First-principles data

formula	space group	system	expt.	method	remark	result
GaAlP2	R3m, no. 160	(11-20) face, thickness t = 3.9 Å	-	RPBE	doubtful: it includes the strain energy of another functional's geometry	surface energy σ 0.58 J/m²
WMo	-	(001) film, about 9 Å thick ({110} on the underlying cubic axes), with Nb for the outermost Mo	-	PBE	-	calculated energy gap 0.00 eV
CoNi3Si8	C2/m, no. 12	point defect Pt(Ni) (site 2 of 2), substituted fraction x = 1/9	-	rSCAN	doubtful: it includes the strain energy of another functional's geometry	ΔE_sub 0.06 eV
CoWP	Pnma	(001) surface, 10.0 Å film	-	vdW-DF	-	surface energy σ 2.19 J/m²
ZnO	Imm2, no. 44	point defect O(i)^{0}, biaxial ε_∥ = -4.5% on (110), 32 atoms/cell	undoped ZnO (hexagonal, P63mc): band gap = 3.35 eV	PBE0@PBE	-	calculated width of the largest electronic gap close to E_F 3.345 eV; calculated electronic gap between occupied and empty levels 3.345 eV
MnFe5	C2/m, no. 12	-	-	SevenNet-0 (machine-learned potential)	-	formation energy per atom 0.03 eV per atom
MgSnO3	Cm, no. 8	-	MgSnO3 (phase not stated): optical gap = 3.38 eV (film, direct allowed, spray-deposited from 1:1 Mg:Sn solution, annealed at 500 C, Tauc plot)	PBEsol	-	calculated energy gap 1.72 eV
rock-salt CsCl	Fm-3m, no. 225	-	CsCl (Pm-3m): band gap = 8.2 eV	HSE06	-	calculated energy gap 6.31 eV
alpha-GeSe	Pnma, no. 62	isolated sheet, 2-layer-thick film	GeSe (Pnma): electron affinity = 4.27 eV (ionisation energy less the band gap)	HSE06@PBE	-	electron affinity χ 3.33 eV
Sn2S3Se	Pm, no. 6	isolated sheet, 1 monolayer	-	rev-vdW-DF2	doubtful	electron affinity χ 5.76 eV
wurtzite HgS	P6_3mc, no. 186	point defect In(Hg), substituted fraction x = 1/18	-	PBE	-	lattice parameter a 4.246 Å; unit cell dimension c 6.951 Å; average bond length at the dopant site (4 nearest neighbors) 2.532 Å; per-atom volume change ΔV/V_0 0.785 %
Ta2TiVSe8	C2/m, no. 12	-	-	PET-OMat-S (machine-learned potential)	-	Hill-averaged shear modulus G_H 47.06 GPa; E_VRH 111.4 GPa; maximum phonon frequency at Γ (simulation cell) 278.2 cm^-1; Poisson's ratio (Voigt–Reuss–Hill average) 0.184; speed of sound (longitudinal, polycrystalline) 4.210 km s⁻¹; v_t (polycrystal) 2.621 km s⁻¹
α-Ga2O3	R-3c	(0001) surface, 4.5 Å film	Ga2O3 (β): electron affinity = 4 eV (bulk)	PBE	-	electron affinity χ 3.96 eV
CdCl2	R-3m, no. 166	isolated sheet, 4-layer-thick film	bulk CdCl2 (R-3m): band gap = 6.4 eV (single crystal, near-normal-incidence reflectance)	HSE06@PBE	-	calculated energy gap 4.87 eV
HfSnS2Se2	P2/m	sheet, 1 layer	-	HSE06	-	electron affinity χ 6.19 eV
Cd4SeSTe2	Pm, no. 6	-	-	Stillinger-Weber (force field)	-	volume per atom 29.9 Å3/atom
TaNbWP3	P3m1, no. 156	point defect P(W)^{0}, 24-atom supercell, elemental reference states	-	PBE	-	E_form 3.07 eV
β-Ge3N4	-	point defect V(N)^{0} (site 2 of 2), calculated in a cell of 28 atoms	-	LDA	doubtful	net spin magnetic moment per cell 0.358 μB; highest spin magnetic moment among all atomic sites 0.028 μB
NiAs-type PtBi	P63/mmc	neutral Pt-on-Bi antisite, 32-atom cell, Pt-rich	-	LDA	-	E_form 0.89 eV
FePtNi2	P-6m2	(11-20) surface, 6.6 Å film	-	PBE	-	density of states within about 0.2 eV of the Fermi energy 1.118 states/eV per atom; DOS spin polarization near E_F -55.30 %; highest spin magnetic moment among all atomic sites 3.025 μB
Ti3Se4Te2	P-3m1, no. 164	point defect As(Te), substituted fraction x = 1/8	-	PBE+D3(BJ)	-	ΔE_sub 0.64 eV
WMoC	P3m1, no. 156	(11-20) face, thickness t = 7.6 Å	-	PBEsol	-	average nearest-neighbor distance 2.059 Å; film thickness t from the outermost nuclear positions 6.216 Å; shortest nearest-neighbor distance 2.021 Å
WS2	P63/mmc	sheet, 2 layers	WS2 (R3m): electron affinity = 3.62 eV (film, 1 layer, inverse photoemission with UPS)	PBE+D3(BJ)	-	electron affinity χ 3.91 eV
layered LiCoO2	-	+2% biaxial strain in the (0001) plane	-	PBE0	-	calculated width of the largest electronic gap close to E_F 4.819 eV; calculated electronic gap between occupied and empty levels 4.819 eV
MgAl3	Cmmm, no. 65	point defect V(Mg)^{0}, 32-atom simulation cell, Al-rich chemical potentials	-	PBEsol	-	E_form 0.89 eV
t-ZrO2	-	(100) face, thickness t = 9.0 Å	ZrO2 (phase not stated): electron affinity = 2.5 eV	HSE06@PBE	-	electron affinity χ 1.38 eV
W2AlN	P6_3/mmc, no. 194	-	-	r2SCAN	-	density of states within about 0.2 eV of the Fermi energy 0.449 states/eV per atom
Li5CuCl6	P3m1, no. 156	point defect V(Cl)^{0} (site 4 of 6), 36-atom supercell, elemental reference states	-	vdW-DF	doubtful: it includes the strain energy of another functional's geometry	E_form 4.45 eV
Si5CGe4	Imm2, no. 44	(100) face, thickness t = 7.5 Å	-	r2SCAN	-	ionization energy 4.94 eV
Zr3Si	P4_2/n, no. 86	(110) face, thickness t = 7.7 Å	-	PET-MAD-S 1.6 (machine-learned potential)	-	surface energy σ 1.92 J/m²
CoNiSi4	R-3m, no. 166	(11-20) face, thickness t = 9.4 Å	-	PBEsol	-	surface energy σ 1.83 J/m²
ScCu3In2O6	C2/m	(010) surface, 4.9 Å film	-	HSE06	-	calculated energy gap 1.71 eV